Simulation summary

Compound & Space group & System & Theory & Remark & Result & expt. \\
\hline
InAlPAs & R3m & (11-20) surface, 8.1 Å film & DFT-LDA & - & ionisation energy 5.54 eV & - \\
In4S5Se & C2 & Cd substituting for In (site 2 of 2), 1 in 16 & r²SCAN & - & theoretical largest eigenvalue gap in the neighborhood of the Fermi level 0.750 eV; theoretical occupied-unoccupied gap 0.000 eV & - \\
Rb4SeS & P4/mmm & - & GGA-PBEsol & - & theoretical energy gap 1.87 eV & - \\
ScInO3 & R32 & - & MACE-MPA-0+D3(BJ) (machine-learned potential) & - & cell volume per atom 12.4 Å³ per atom & - \\
chalcopyrite cadmium germanium diarsenide (1 1 0) surface & - & 6.3 Å thin film & GGA-PBEsol & - & electron affinity χ 4.78 eV & - \\
hafnon (hafnium(IV) silicate) & - & (1 1 0) surface plane, 7.0 Å thin film & HSE06@PBE & - & electron affinity χ 3.05 eV & - \\
perovskite calcium manganese oxide & Pnma, no. 62 & point defect N_O (5-fold site), x_N = 8.33% & GGA-PBE & not the ground state & theoretical largest eigenvalue gap in the neighborhood of the Fermi level 0.266 eV; theoretical occupied-unoccupied gap 0.045 eV & undoped CaMnO3 (Pnma): band gap 1.55 eV (onset of optical conductivity) \\
ordered In₀.₆Al₀.₂Ga₀.₂P (0 1 0) surface & Cm, no. 8 & 4.0 Å thin film & GGA-PBEsol & - & average nearest-neighbor distance ⟨d_NN⟩ 2.359 Å; geometric slab thickness excluding atomic radii 2.852 Å; smallest interatomic separation 2.287 Å & - \\